As measured, bulk AlH3 (R-3c) has an optical gap of 3.72 eV (powder, UV-vis diffuse reflectance absorption edge).
Q: What does HSE06 hybrid DFT give for the (11-20) facet of AlH3 (alane) (R-3c, #167) (t_film = 11.0 Å)?
A: The computed band-gap energy is 3.12 eV.

Q: What does r2SCAN meta-GGA give for Ag2CdHgAs2S6 (P1)?
A: The mean interatomic distance between cadmium and its 4 nearest neighbouring atoms is 2.585 Å.

Q: What does revPBE give for chlorine replacing carbon (Cl(C)) (next to 4 Hf and 2 Ta) in TaHf4C5 (I4/m, #87) (doped with 20% chlorine)?
A: The density of states N(E) averaged over approximately E_F ± 0.4 eV is 0.407 states/eV per atom.

Measurements on Ga0.25Al0.75N (alloy, P63mc) find a band gap of 5.2 eV (film, doped, 295 K, photoluminescence).
Q: What does DFT (PBEsol) give for ordered Ga0.25Al0.75N (P3m1, #156) (+3% biaxial strain in the (0001) plane)?
A: The computed widest gap in the density of states around E_F is 2.887 eV and the computed occupied-unoccupied gap is 2.887 eV.